Computed values

Task: estimate the HSEsol result for Ni<sub>5</sub>Pt (P-6m2).
Answer: density of states within about 0.2 eV of the Fermi level 0.436 states/eV per atom, spin polarisation near the Fermi level -42.35 % and largest spin moment on one atom 1.249 μB

Task: estimate the SG4 result for Al<sub>4</sub>Ba<sub>2</sub>Si<sub>3</sub>Sn (P-4m2).
Answer: density of states within about 0.2 eV of the Fermi level 0.373 states/eV per atom

Q: What does WC give for WRh (Pmma)?
A: The density of states within about 0.2 eV of the Fermi level is 0.726 states/eV per atom and the mean Fermi velocity is 5.263 10⁵ m/s.

Task: estimate the HSE06 result for Ge<sub>4</sub>HfTi (Amm2) (+2.4% biaxial strain in the (001) plane, other dimensions held).
Answer: density of states within about 0.2 eV of the Fermi level 0.256 states/eV per atom, energy relative to the unstrained cell 17.92 meV/atom and mean in-plane stress, positive in tension 6.663 GPa

Task: estimate the rSCAN result for AuMgPtSc (P4mm) (on the lattice of MgScIrPt).
Answer: density of states within about 0.2 eV of the Fermi level 0.391 states/eV per atom and mean Fermi velocity 7.747 10⁵ m/s

Task: estimate the PBEsol result for Ga<sub>3</sub>Ti<sub>2</sub>Zn (R-3m).
Answer: density of states within about 0.2 eV of the Fermi level 0.610 states/eV per atom, shear modulus (Hill average) 89.14 GPa, Young's modulus (Hill average) 216.2 GPa, elastic constant C11 239.4 GPa, elastic constant C12 66.44 GPa and elastic constant C13 64.94 GPa

Q: What does HSE06 give for MoRu<sub>3</sub>Si<sub>4</sub> (R3)?
A: The density of states within about 0.2 eV of the Fermi level is 0.391 states/eV per atom, the shear modulus (Hill average) is 99.00 GPa, the Young's modulus (Hill average) is 260.7 GPa, the elastic constant C11 is 419.1 GPa, the elastic constant C12 is 158.7 GPa and the elastic constant C13 is 126.1 GPa.

Q: What does AM05 give for La<sub>2</sub>NScSn (P4/mmm) (on the lattice of La2YSnN)?
A: The density of states within about 0.2 eV of the Fermi level is 0.912 states/eV per atom.

Q: What does PBEsol give for Ag<sub>3</sub>In (Pmmm)?
A: The density of states within about 0.2 eV of the Fermi level is 0.298 states/eV per atom, the mean Fermi velocity is 11.26 10⁵ m/s, the Drude plasma energy (mean over directions) is 8.268 eV and the resistivity times mean free path, ρλ (mean over directions) is 9.343 10⁻¹⁶ Ω m².

Task: estimate the HSE06 result for Ag<sub>2</sub>InY<sub>3</sub> (P4/mmm).
Answer: density of states within about 0.2 eV of the Fermi level 0.524 states/eV per atom

Q: What does r2SCAN+D3(BJ) give for P<sub>2</sub>SSe<sub>3</sub>Zr<sub>4</sub> (Pm) (-0.75% uniaxial strain along [100]) (remark: doubtful)?
A: The density of states within about 0.2 eV of the Fermi level is 0.337 states/eV per atom.

Task: estimate the SOGGA result for Nb2WCN2 (Amm2).
Answer: density of states within about 0.2 eV of the Fermi level 0.181 states/eV per atom

Q: What does rSCAN give for HfCu2 (P6/mmm)?
A: The density of states within about 0.2 eV of the Fermi level is 0.444 states/eV per atom and the mean Fermi velocity is 4.734 10⁵ m/s.

Task: estimate the r2SCAN result for Al<sub>3</sub>MgRu<sub>2</sub> (P4/mmm).
Answer: density of states within about 0.2 eV of the Fermi level 0.213 states/eV per atom, Drude plasma energy (mean over directions) 4.365 eV, Drude plasma energy (in the basal plane) 4.749 eV, Drude plasma energy (along c) 3.473 eV, resistivity times mean free path, ρλ (mean over directions) 18.75 10⁻¹⁶ Ω m² and resistivity times mean free path, ρλ (in the basal plane) 15.91 10⁻¹⁶ Ω m²

Q: What does r2SCAN give for Rh2PtNiAl4 (R-3m)?
A: The density of states within about 0.2 eV of the Fermi level is 0.557 states/eV per atom.

Task: estimate the r2SCAN result for Heusler Co<sub>2</sub>FeSi (+1.5% biaxial strain in the (001) plane).
Answer: density of states within about 0.2 eV of the Fermi level 0.171 states/eV per atom, mean Fermi velocity 9.217 10⁵ m/s, spin polarisation near the Fermi level 68.49 %, largest spin moment on one atom 3.140 μB, energy relative to the unstrained cell 5.155 meV/atom and mean in-plane stress, positive in tension 5.044 GPa
Experiment gives unstrained Co2FeSi (L2_1 full Heusler, Fm-3m) an ordered moment of 2.6 μB (for Fe, 300 K, XMCD at L2).

Task: estimate the rVV10 result for AsGa<sub>3</sub>Se<sub>3</sub>Te<sub>3</sub> (R3m).
Answer: density of states within about 0.2 eV of the Fermi level 0.329 states/eV per atom

Q: What does r2SCAN give for Heusler Pd<sub>2</sub>SnTi?
A: The density of states within about 0.2 eV of the Fermi level is 0.572 states/eV per atom and the mean Fermi velocity is 3.741 10⁵ m/s.

Q: What does optB88-vdW give for Al<sub>4</sub>As<sub>2</sub>BSb<sub>3</sub> (R3m)?
A: The density of states within about 0.2 eV of the Fermi level is 0.061 states/eV per atom.

Q: What does WC give for Ni2B (I4/mcm) (+2% biaxial strain in the (001) plane)?
A: The density of states within about 0.2 eV of the Fermi level is 0.671 states/eV per atom.

Q: What does HSE06 give for full-Heusler Co<sub>2</sub>FeGe?
A: The density of states within about 0.2 eV of the Fermi level is 0.119 states/eV per atom, the spin polarisation near the Fermi level is 99.88 % and the largest spin moment on one atom is 3.309 μB.

Task: estimate the TPSS result for AlNiPSe (R3m).
Answer: density of states within about 0.2 eV of the Fermi level 0.826 states/eV per atom and mean Fermi velocity 3.845 10⁵ m/s

Task: estimate the WC result for Cu<sub>2</sub>GeSe<sub>3</sub> (Imm2) (on the lattice of Cu2GeS3).
Answer: density of states within about 0.2 eV of the Fermi level 0.094 states/eV per atom

Task: estimate the r2SCAN result for AsCHfTi (P-6m2).
Answer: density of states within about 0.2 eV of the Fermi level 0.574 states/eV per atom

Q: What does HSE06 give for In4BSb5 (R3m)?
A: The density of states within about 0.2 eV of the Fermi level is 0.048 states/eV per atom.

Q: What does r2SCAN give for Al<sub>3</sub>Ni<sub>2</sub>Ru (P4/mmm)?
A: The density of states within about 0.2 eV of the Fermi level is 0.333 states/eV per atom, the Drude plasma energy (mean over directions) is 5.279 eV, the Drude plasma energy (in the basal plane) is 5.900 eV, the Drude plasma energy (along c) is 3.737 eV, the resistivity times mean free path, ρλ (mean over directions) is 11.71 10⁻¹⁶ Ω m² and the resistivity times mean free path, ρλ (in the basal plane) is 9.171 10⁻¹⁶ Ω m².

Task: estimate the HSE06 result for C<sub>3</sub>Si<sub>2</sub>Ta (P3m1) (+2% uniaxial strain along [0001]).
Answer: density of states within about 0.2 eV of the Fermi level 0.278 states/eV per atom, energy relative to the unstrained cell 6.053 meV/atom and uniaxial stress, positive in tension 8.220 GPa

Q: What does PBEsol give for AsN<sub>2</sub>NbTa<sub>2</sub> (Amm2)?
A: The density of states within about 0.2 eV of the Fermi level is 0.091 states/eV per atom, the shear modulus (Hill average) is 172.5 GPa, the Young's modulus (Hill average) is 427.6 GPa, the Poisson's ratio (Hill average) is 0.239, the longitudinal speed of sound in a polycrystal is 6.430 km/s and the transverse speed of sound in a polycrystal is 3.764 km/s.

Task: estimate the PBEsol+D3(BJ) result for Ga<sub>2</sub>Na<sub>2</sub>STe<sub>3</sub> (P3m1).
Answer: density of states within about 0.2 eV of the Fermi level 0.935 states/eV per atom

Task: estimate the LDA result for AsNbPTa (Pmm2) (-3% biaxial strain in the (001) plane).
Answer: density of states within about 0.2 eV of the Fermi level 0.154 states/eV per atom

Q: What does HSE06 give for RhSn2 (Fm-3m) (on the lattice of PtSn2)?
A: The density of states within about 0.2 eV of the Fermi level is 0.333 states/eV per atom and the mean Fermi velocity is 10.04 10⁵ m/s.

Task: estimate the LDA result for Ir<sub>3</sub>Si<sub>2</sub> (P-3m1).
Answer: density of states within about 0.2 eV of the Fermi level 0.204 states/eV per atom